Formula	Method	Volume at 300 K from a machine-learned potential including vibrational effects [A^3/atom]	experimental value
double perovskite La2LiO6Sb	a learned potential, at 300 K with vibrations, on a structure that the potential relaxed and DFT didn't	12.80	volume 12.81 Å³/atom (diffraction)